Calculated properties

When unstrained BN (P63/mmc) is measured, the volume is 9.04 Å³/atom (diffraction). With r2SCAN+rVV10, we obtain for h-BN ((0001) in-plane biaxial strain of -1.2%) a volume of 8.6 Å³/atom. Calculations on SrGaGeH (P3m1, no. 156) ((10-10) in-plane biaxial strain of -2%) with DFT (PBE) yield a volume of 19.2 Å³/atom. Calculations on ZrTiPdSi3 (Amm2, no. 38) with DFT (PBEsol) yield a volume of 15.6 Å³/atom. With DFT (PBE), we obtain for Hf6BiSb (P-6m2, no. 187) a volume of 22.2 Å³/atom. As measured, BaZrO3 (Pm-3m) has a volume of 14.73 Å³/atom (diffraction). Calculations on cubic BaZrO3 with DFT (PBEsol) yield a volume of 14.7 Å³/atom. Calculations on Pb7S4Se3 (R-3m) (R-3m order with 29% unlike pairs) with DFT (PBE) yield a volume of 28.3 Å³/atom. When TaIr (Pmma) is measured, the volume is 15.47 Å³/atom (diffraction). Calculations on TaIr (P4/mmm) with r2SCAN meta-GGA yield a volume of 15.9 Å³/atom. As measured, TiO2 (P42/mnm) at ambient pressure has a volume of 10.41 Å³/atom (diffraction). Calculations on TiO2(B) (C2/m) (at 2 GPa) with r2SCAN meta-GGA yield a volume of 11.8 Å³/atom. With RPBE, we obtain for In3B5C (Amm2, no. 38) a volume of 13.4 Å³/atom. With optB88-vdW, we obtain for HgCd3S3Se (P3m1) a volume of 27.6 Å³/atom. Calculations on Ba4AlFeNb2O12 (Amm2, no. 38) (+4.5% strain applied along the [010] axis) with DFT (PBE) yield a volume of 13.8 Å³/atom. With rev-vdW-DF2, we obtain for Al3B3N5Sb (P3m1) a volume of 13.4 Å³/atom. As measured, unstrained HfO2 (P21/c) has a volume of 11.53 Å³/atom (diffraction). Calculations on rutile HfO2 (P4_2/mnm, no. 136) (-3% strain applied along the [100] axis) with DFT (PBEsol) yield a volume of 12.2 Å³/atom. In experiments on Sb (Fm-3m), the volume is 24.49 Å³/atom (diffraction). Calculations on face-centered cubic Sb with SevenNet-l3i5 (machine-learned potential) yield a volume of 27.4 Å³/atom. When NbO2 (I41/a) is measured, the volume is 11.68 Å³/atom (diffraction). With DFT (PBEsol), we obtain for NbO2 (I41/amd) a volume of 11.9 Å³/atom. Calculations on TlInSSe (P4/mmm, no. 123) ((100) in-plane biaxial strain of +2.4%) with PW91 yield a volume of 26.7 Å³/atom.